Relaxed structures from a DFT study of BP (F-43m) with Be on 6.25% of the B sites (2.7×10²¹ cm⁻³); periodic array of neutral dopants, at the undoped r2SCAN lattice

They can include metastable forms, forms that only their symmetry keeps from distorting, and reference structures, such as a clean host or a free molecule. Many lattices were held, and may come from another functional.

A doped cell (BeB15P16), relaxed in r2SCAN on the undoped crystal's lattice:
{"group": "I-43m", "cell": {"a": 9.072}, "sites": [["B", "6b", 0, 0, 0.5], ["B", "24g", 0.0008, 0.2517, 0.2517], ["Be", "2a", 0, 0, 0], ["P", "8c", 0.1302, 0.1302, 0.1302], ["P", "24g", 0.1239, 0.1239, 0.6251]]}
